When SrIn2H2 (P-3m1, No. 164) is calculated with PBEsol, the mean atomic volume is 18.7 Å3/atom.
When Cd5S3Te2 (I-4m2, No. 119) is calculated with Stillinger-Weber (force field), the mean atomic volume is 28.2 Å3/atom.
When Sc5Al2N7 (R-3m, No. 166) (+1% isotropic strain within the (0001) plane) is calculated with PET-OMAD-S (machine-learned potential), the mean atomic volume is 10.5 Å3/atom.
We ran r²SCAN on L12 Pd3Sn (Pm-3m, No. 221) and found that its mean atomic volume is 16.0 Å3/atom. In the lab, it shows a volume of 15.61 Å³/atom (diffraction).
We ran PBEsol on Nb3Ni (Pm-3n, No. 223) and found that its mean atomic volume is 15.9 Å3/atom.
When Y2Sc2AlN5 (Immm, No. 71) is calculated with r²SCAN, the mean atomic volume is 12.3 Å3/atom.
When ZrGe (Cmcm, No. 63) (-3% isotropic strain within the (001) plane) is calculated with LDA, the mean atomic volume is 17.4 Å3/atom.
When Zn3CdS2Se2 (Cm, No. 8) is calculated with rev-vdW-DF2, the mean atomic volume is 23.2 Å3/atom.
We ran r²SCAN on BaCuSn2Ge (I4mm, No. 107) and found that its mean atomic volume is 24.8 Å3/atom.
We ran PBEsol on rocksalt TiN (+1.5% isotropic strain within the (001) plane) and found that its mean atomic volume is 9.5 Å3/atom. Experimentally, unstrained TiN (Fm-3m) has a volume of 9.51 Å³/atom (diffraction).
When LiTiPdAl (F-43m, No. 216) is calculated with WC, the mean atomic volume is 14.2 Å3/atom.
When Ti2MoCu6 (P6/mmm, No. 191) is calculated with PBEsol, the mean atomic volume is 12.6 Å3/atom.
When Au2S (Pn-3m) (+0.8% uniaxial strain along [111]) is calculated with r²SCAN, the mean atomic volume is 24.5 Å3/atom. When unstrained Au2S (Pn-3m) is measured, the volume is 21.09 Å³/atom (diffraction).
We ran r²SCAN on Al4AsSb3 (P3m1) (+1.5% uniaxial strain along [0001]) and found that its mean atomic volume is 28.1 Å3/atom.
We ran r2SCAN+rVV10 on HfZrNi4Al2 (P-6m2) and found that its mean atomic volume is 14.2 Å3/atom.
We ran r²SCAN on TiMo2CN2 (P3m1, No. 156) and found that its mean atomic volume is 10.1 Å3/atom.
We ran r²SCAN on TiNi6In (P4/mmm, No. 123) and found that its mean atomic volume is 12.0 Å3/atom.
We ran EAM (force field) on CoNi2 (I4/mmm) (+1% biaxial strain in the (001) plane) and found that its mean atomic volume is 11.9 Å3/atom.
We ran PBEsol on TiRuAuPt (Pmmm, No. 47) and found that its mean atomic volume is 14.8 Å3/atom.
When YOs2Al2B (P4/mmm) is calculated with BLYP, the mean atomic volume is 16.7 Å3/atom.
When Al2BP3 (P3m1) is calculated with r²SCAN, the mean atomic volume is 17.6 Å3/atom.
We ran SevenNet-0 (machine-learned potential) on ilmenite-type ZnTiO3 and found that its mean atomic volume is 10.7 Å3/atom.
We ran rev-vdW-DF2 on Al2TaC3 (P-3m1, No. 164) and found that its mean atomic volume is 10.3 Å3/atom.
When ScCoIr2B2 (Cccm, No. 66) (+2% isotropic strain within the (010) plane) is calculated with HSE03, the mean atomic volume is 12.2 Å3/atom.